According to PBE, CaHoPd2 in Fm-3m (+3% biaxial strain in the (001) plane) (remark: not the ground state) has an average vF of 0.387 10⁵ m/s, a spin polarisation near the Fermi level of -95.03 % and a largest atomic spin magnetic moment of 3.583 μ_B.
At the PBEsol level, SnGe in R-3m, No. 166 (remark: doubtful) shows an average vF of 7.333 10⁵ m/s.
At the PBEsol level, CaBi2Pb in P4/mmm, No. 123 (remark: doubtful) shows an average vF of 6.822 10⁵ m/s.
According to PBE+SOC, Sn3Al in P4/mmm, No. 123 (remark: doubtful) has an average vF of 10.45 10⁵ m/s.
According to PBEsol, rock salt EuS (ε_[111] = -0.8%, uniaxial) has an average vF of 1.497 10⁵ m/s and a largest atomic spin magnetic moment of 6.746 μ_B.
At the LDA (VWN) level, body-centered cubic Pt shows an average vF of 6.584 10⁵ m/s.
At the LDA level, NiAl2 in P-3m1, No. 164 (+1% biaxial strain parallel to (0001)) (remark: doubtful) shows an average vF of 5.789 10⁵ m/s.
At the r²SCAN level, NiAs-type CrSb (spin-paired calculation) (remark: doubtful) shows an average vF of 1.925 10⁵ m/s.
At the vdW-DF-cx level, NiCu in I41/amd shows an average vF of 1.980 10⁵ m/s.
According to WC, ZrS2 in Fm-3m, No. 225 has an average vF of 3.480 10⁵ m/s.
According to LDA, TiMoN2 in P-3m1, No. 164 (using the ZrMoN2 cell parameters) has an average vF of 3.368 10⁵ m/s.
According to r²SCAN, B2 CoAl (at p = 6 GPa) (remark: doubtful) has an average vF of 3.045 10⁵ m/s.
According to TPSS, TlGaBi2 in P-4m2, No. 115 has an average vF of 6.363 10⁵ m/s.
According to PBE+D3(BJ), TiSe2 in P-3m1 (on the lattice of SnSe2) has an average vF of 1.996 10⁵ m/s, a modulus of rigidity (Hill average) of 13.54 GPa, an E_VRH of 26.69 GPa, an elastic stiffness constant C11 of 56.93 GPa, an elastic stiffness constant C12 of 0.13 GPa and an elastic stiffness constant C13 of -2.90 GPa. In experiments on unstrained TiSe2 (P-3m1), the C11 is 120 GPa. In experiments on unstrained TiSe2 (trigonal, P-3m1), the C12 is 42 GPa (single crystal, inelastic neutron scattering).
According to PBEsol, RuPt2Ni in P4/mmm (-3.6% uniaxial strain along [110]) (remark: doubtful) has an average vF of 2.842 10⁵ m/s.
At the PBEsol level, TaTiRu2 in P4/mmm (+1.5% shear strain between [110] and [001]) shows an average vF of 3.403 10⁵ m/s, a strain energy Es of 0.979 meV/atom and a τ of 1.426 GPa.
At the r2SCAN+D4 level, AgAlNCl in R3m (remark: doubtful) shows an average vF of 2.439 10⁵ m/s.
According to PBEsol, BaGe in Cmcm, No. 63 (remark: doubtful) has an average vF of 3.055 10⁵ m/s.
According to PBEsol, hexagonal close-packed Mg (-3.6% biaxial strain parallel to (11-20)) (remark: doubtful) has an average vF of 9.658 10⁵ m/s and a strain energy Es of 12.33 meV/atom.
At the rev-vdW-DF2 level, In2NP in P-6m2, No. 187 shows an average vF of 2.238 10⁵ m/s.
According to TPSS, CuIn in P-3m1 (remark: doubtful) has an average vF of 9.638 10⁵ m/s.
According to r²SCAN, PdMg in R-3m, No. 166 (remark: doubtful) has an average vF of 9.355 10⁵ m/s.
At the BLYP level, YGaN2 in P4/mmm, No. 123 shows an average vF of 3.302 10⁵ m/s.
According to PBEsol, PbSiSb2 in P3m1, No. 156 (remark: doubtful) has an average vF of 7.849 10⁵ m/s.